First-principles data

[PBEsol] titanium zirconium carbide (TiZrC) (R-3m): formation energy = -0.7 eV per atom
[SOGGA] NbW2RuN4 (P3m1): volume = 10 Å³ per atom
[vdW-DF2] Mg5Y3 (I4/mmm): formation energy = -0.1 eV per atom
[r2SCAN+rVV10] iron lead germanide (Fe3PbGe2) (P-6m2), lattice parameters set to Fe3Sn2Pb values: net magnetic moment = 1.3 μB per atom
[r2SCAN] chalcopyrite copper aluminium diselenide, (100)-plane biaxial strain: -2%: static dielectric constant = 9 [experiment: unstrained CuAlSe2 (I-42d): static permittivity 8.28 (in the basal plane, polarised infrared reflectivity)]
[PBEsol+SOC] scandium cobalt oxide (Sc6CoO12) (R-3): net magnetic moment = 0.2 μB per atom
[HSE06] zirconium germanide (Zr3Ge) (Pm-3m), lattice parameters set to Ti3Ge values: density of states within about 0.2 eV of the Fermi level = 0.698 states/eV per atom, mean Fermi velocity = 5.373 10⁵ m/s
[r2SCAN] AlSiP (P3m1), -1.5% biaxial strain in the (0001) plane: strain normal to the (0001) plane = 0.701 %